Task: estimate the vdW-DF-C09 result for PtNiS$_{4}$ (P2/m) (remark: doubtful: it relaxed to a cell whose proportions differ from the given one's by over 8%).
Answer: average volume per atom 16 Å^3/atom

Q: What does HSE06 give for La$_{4}$SnSeS$_{2}$ (I$\bar{4}$m2)?
A: The average volume per atom is 29 Å^3/atom.

Q: What does HSE06 give for InAgCu$_{2}$Sn$_{8}$ (I4/mmm)?
A: The average volume per atom is 25 Å^3/atom.

Task: estimate the HSE06 result for W$_{3}$NbSi$_{2}$C$_{6}$ (P3m1).
Answer: average volume per atom 12 Å^3/atom

Q: What does HSE06 give for Cs$_{2}$TlCl$_{3}$ (Immm) (biaxially strained by -0.75% in the (001) plane)?
A: The average volume per atom is 40 Å^3/atom.

Q: What does vdW-DF2 give for Sr$_{4}$Ag (Pm$\bar{3}$m)?
A: The average volume per atom is 51 Å^3/atom.

Q: What does PBEsol give for Mo$_{3}$WO$_{8}$ (Pm$\bar{3}$m)?
A: The average volume per atom is 10 Å^3/atom.

Q: What does LDA give for PbZn3Se3Te (P3m1)?
A: The average volume per atom is 25 Å^3/atom.

Task: estimate the EAM (force field) result for Mg$_{2}$Pt$_{5}$Cu (I4/mmm).
Answer: average volume per atom 15 Å^3/atom

Q: What does r²SCAN give for PtPd$_{2}$NiGe$_{2}$ (P$\bar{4}$m2)?
A: The average volume per atom is 15 Å^3/atom.

Q: What does HSE06+D3 give for Al$_{2}$S$_{2}$ClBr (Cm)?
A: The average volume per atom is 27 Å^3/atom.

Q: What does HSE06 give for ZrZnSn (P6$_{3}$/mmc)?
A: The average volume per atom is 20 Å^3/atom.

Task: estimate the optB86b-vdW result for D022 NbPd3 (I4/mmm) (-1.5% biaxial strain in the (110) plane).
Answer: average volume per atom 15 Å^3/atom
In the lab, unstrained NbPd3 (I4/mmm) shows a volume of 14.90 Å³/atom (diffraction).

Q: What does HSEsol+SOC give for YPb$_{2}$ (Cmcm) (biaxially strained by -0.75% in the (100) plane)?
A: The average volume per atom is 27 Å^3/atom.
When unstrained YPb2 (Cmcm) is measured, the volume is 27.77 Å³/atom (diffraction).

Q: What does PBEsol give for cubic Laves phase NbCr$_{2}$ (uniaxially strained by -2.4% along [110])?
A: The average volume per atom is 13 Å^3/atom.
In experiments on unstrained NbCr2 (Fd-3m), the volume is 14.13 Å³/atom (diffraction).

Task: estimate the MS-B86bl result for YGaGe2 (P4/mmm).
Answer: average volume per atom 19 Å^3/atom

Task: estimate the r²SCAN result for AuCrS2 (R-3m, rhombohedral) (+2% biaxial strain parallel to (10-10)).
Answer: average volume per atom 20 Å^3/atom
As measured, unstrained AuCrS2 (R3m) has a volume of 18.78 Å³/atom (diffraction).

Q: What does LDA give for Sc3Ga (I4/mmm)?
A: The average volume per atom is 19 Å^3/atom.

Q: What does r²SCAN+SOC give for Na$_{2}$TlCl$_{3}$ (Immm)?
A: The average volume per atom is 26 Å^3/atom.

Task: estimate the MACE-MPA-0 (machine-learned potential) result for VFe$_{3}$ (I4/mmm).
Answer: average volume per atom 12 Å^3/atom

Q: What does r²SCAN give for Tl$_{2}$PdClBr$_{3}$ (Amm2)?
A: The average volume per atom is 34 Å^3/atom.

Q: What does PBEsol give for Pb$_{3}$MgSe$_{4}$ (R$\bar{3}$m)?
A: The average volume per atom is 26 Å^3/atom.

Task: estimate the GFN1-xTB (tight binding) result for InGaAsP (P$\bar{4}$m2).
Answer: average volume per atom 25 Å^3/atom

Q: What does PBEsol+D3 give for hexagonal ZnS (biaxially strained by +1% in the (10$\bar{1}$0) plane)?
A: The average volume per atom is 19 Å^3/atom.
As measured, unstrained ZnS (P63mc) has a volume of 19.81 Å³/atom (diffraction).

Task: estimate the HSE06 result for PtSbTe (Pmn2$_{1}$).
Answer: average volume per atom 25 Å^3/atom

Task: estimate the r²SCAN result for Mn$_{2}$FeAl (P4/mmm) (remark: doubtful: it relaxed to a cell whose proportions differ from the given one's by over 8%).
Answer: average volume per atom 13 Å^3/atom

Q: What does r²SCAN give for ZrN (P$\bar{6}$2m) (biaxially strained by +1.2% in the (0001) plane)?
A: The average volume per atom is 13 Å^3/atom.
Measurements on unstrained ZrN (Fm-3m) find a volume of 11.99 Å³/atom (diffraction).

Task: estimate the LDA result for TiSn$_{3}$C$_{4}$ (P3m1).
Answer: average volume per atom 15 Å^3/atom

Q: What does r²SCAN give for Mg$_{3}$ZnGe$_{2}$O$_{8}$ (Cm)?
A: The average volume per atom is 9 Å^3/atom.

Q: What does MACE-MPA-0 (machine-learned potential) give for PdNi$_{2}$Sn$_{4}$ (R$\bar{3}$m) (pressurized to 8 GPa)?
A: The average volume per atom is 18 Å^3/atom.

Task: estimate the LDA result for SrAg (Pm$\bar{3}$m).
Answer: average volume per atom 27 Å^3/atom
Experimentally, SrAg (Pnma) has a volume of 31.64 Å³/atom (diffraction).

Task: estimate the PET-OMAD-S (machine-learned potential) result for PbGe$_{8}$Si$_{3}$ (P3m1) (pressurized to 2 GPa).
Answer: average volume per atom 23 Å^3/atom